DFT results

1. HfMoTe4, freestanding sheet, on the lattice of TiMoTe4: DFT-PBE (remark: doubtful) work function Φ 5.05 eV
2. Al4Ga3As7 in R3m, +0.75% shear strain between [1-100] and [0001]: DFT (LDA) hole effective mass m_h* harmonically averaged over directions 0.122 m_e
3. WSSe in P-6m2: hybrid DFT (HSE06) calculated direct gap E_g,dir 1.328 eV; vs experiment: WSSe (alloy, P63/mmc): optical gap = 1.77 eV (1 layer, micro-photoluminescence peak)
4. Al5GaAs4Sb2 in P1, -2% biaxial strain in the (100) plane: DFT-PBE maximum first-shell bond length around arsenic 2.488 angstrom, lattice strain perpendicular to the (100) planes 1.260 %
5. CoNi4Pd5 in P-6m2: EAM (force field) modulus of rigidity (Hill average) 47.34 GPa, Hill Young's modulus E_H 129.0 GPa, c11 238.2 GPa, c12 141.7 GPa, c13 102.2 GPa, c33 244.7 GPa
6. HfVMoN3 in P3m1, at 4.5 GPa: DFT-PBEsol calculated band gap 0.17 eV
7. Y2LuScO6 in P-6m2: DFT-PBEsol static ε_r 33.1
8. ordered VSn0.5Ge0.5 in Pmmm, at 8 GPa: DFT-PBEsol maximum first-shell bond length around vanadium 2.979 angstrom, relative change in volume ΔV/V_0 -5.005 %
9. TiTaCoAl3 in Amm2, +2.25% biaxial strain in the (010) plane, other dimensions held: vdW-DF-cx density of states N(E) averaged over approximately E_F ± 0.2 eV 0.490 states/eV per atom, strain energy 14.10 meV atom⁻¹, avg. in-plane stress (+ = tension) 6.404 GPa
10. ordered Sn0.375Si0.625 in Cm, -2.4% uniaxial strain along [100]: PET-OMat-S (machine-learned potential) strain energy 4.933 meV atom⁻¹, uniaxial stress (+ tensile, − compressive) -2.559 GPa
11. MoSb2 in Pnnm, -0.8% biaxial strain in the (001) plane: DFT-PBEsol maximum first-shell bond length around antimony 3.190 angstrom, lattice strain perpendicular to the (001) planes 0.715 %
12. ScTaO4 in P-4m2: LDA (VWN) (remark: doubtful) conduction-band effective mass 0.64 m_e
13. InGaAl4N6 in Cm: DFT-PBEsol lattice parameter a 11.69 angstrom, b-axis lattice constant 3.186 angstrom, unit-cell parameter c 7.586 angstrom, ρ_calc 4.581 g/cc, ⟨d_NN⟩ 1.914 angstrom, lattice angle β of the conventional cell 104.9 deg
14. AlBN2 in P-4m2, +2.4% shear strain between [100] and [001]: PET-MAD-S 1.6+D3(BJ) (machine-learned potential) (remark: without LO-TO splitting) maximum zone-center phonon frequency (no LO-TO splitting) 969 cm⁻¹
15. Ba2RuSnO6 in P4/mmm: MACE-MPA-0 (machine-learned potential) modulus of rigidity (Hill average) 70.86 GPa, Hill Young's modulus E_H 181.3 GPa, c11 230.0 GPa, c12 82.95 GPa, c13 95.10 GPa, c33 229.0 GPa
16. HfAl2 in Fd-3m: PET-OMat-S (machine-learned potential) modulus of rigidity (Hill average) 84.29 GPa, Hill Young's modulus E_H 204.7 GPa, c11 245.8 GPa, c12 56.14 GPa, c44 77.90 GPa, ν (Hill average) 0.214